Compound & Space group & Case & Theory & Remark & Calculated E_g [eV] & measured \\
\hline
MoO₃-II & P2₁/m & - & M08-SO & - & 6.37 & MoO3 (Pnma): band gap = 2.8 eV (powder, diffuse reflectance) \\
Sr2Ni2SnSi3 & Cm & +0.75% uniaxial strain along [100] & HISS & - & 0.00 & - \\
Pb3SnMgTe5 & R3m & -3% uniaxial strain along [11-20] & HSE06 & - & 0.77 & - \\
Cs₂SiF₆ & Fm-3m & - & LDA & - & 6.94 & - \\
Fe₂V₃Nb₃ & C2/m & - & r2SCAN & - & 0.00 & - \\
GaInLiNaS₄ & C2 & - & HSE06 & - & 2.73 & - \\
Sb₂Se₂Te & R-3m & -2% uniaxial strain along [0001] & HSE06+D3 & - & 0.69 & - \\
VSnO2 & R-3m & - & LDA & - & 0.00 & - \\
CaMg2S3 & C2/m & - & HSE06 & - & 4.17 & - \\
Pt₃Hf₂Si₄ & P-3m1 & - & AM05 & - & 0.00 & - \\
BaZnCdGa2 & Imm2 & on the lattice of BaZnInGa2 & r2SCAN & - & 0.00 & - \\
C₄H₄I₂ & P-1 & - & evGW0@r²SCAN & - & 5.18 & - \\
TaHfSe₄ & P-3m1 & on the lattice of TaPtSe4 & v2-sregTM & - & 0.00 & - \\
Pt₂V₂S₆TeSe & Cm & - & HSEsol & - & 0.00 & - \\
Lu₃O & P6₃/mcm & - & LDA & - & 0.00 & - \\
AlSe & P6₃mc & - & HSE06+D3(BJ) & - & 1.87 & - \\
CTe₂ & Pa-3 & - & r²SCAN+D3(BJ) & doubtful: two programs disagree under rev-vdW-DF2 & 1.45 & - \\
Hg₂SO₄ & P2/c & - & HSE06@PBE & - & 3.04 & - \\
rock salt SnTe & - & -2.4% uniaxial strain along [001], other dimensions held & r2SCAN & - & 0.00 & unstrained SnTe (Fm-3m): band gap = 0.3 eV (0 K) \\
Ga₆InAs₄Sb₃ & Cm & - & HSE06 & - & 0.39 & - \\
chalcopyrite GaCuSe₂ & - & +1.6% biaxial strain in the (110) plane & HSE06 & - & 1.34 & GaCuSe2 (I-42d): band gap = 1.66 eV (bulk sample grown by CVD) \\
Ir₃Ag₃Co₂ & Amm2 & - & HSE03 & - & 0.00 & - \\
InPd₂Te & P-6m2 & - & HSE06 & - & 0.00 & - \\
C₁₈H₁₆N₄O₂ & P-1 & at 2 GPa & DD-RSH-CAM & - & 3.41 & - \\